We ran PET-OMat-S (machine-learned potential) on NiRh5 in No. 187 (remark: without LO-TO splitting) and found that its highest zone-center phonon frequency is 252 cm⁻¹.

When LuGa4N5 in No. 87 is calculated with r2SCAN (remark: without LO-TO splitting), the highest zone-center phonon frequency is 686 cm⁻¹.

When ordered CdMnSe0.5Te1.5 in No. 156 is calculated with PET-OMat-S (machine-learned potential) (remark: not the ground state; without LO-TO splitting), the highest zone-center phonon frequency is 195 cm⁻¹.

When hafnium oxide (HfO2) in No. 137 (at 2.5 GPa) is calculated with PBEsol (remark: without LO-TO splitting), the highest zone-center phonon frequency is 680 cm⁻¹. When HfO2 (P21/c) at ambient pressure is measured, the highest zone-centre phonon is 773 cm⁻¹ (Raman scattering).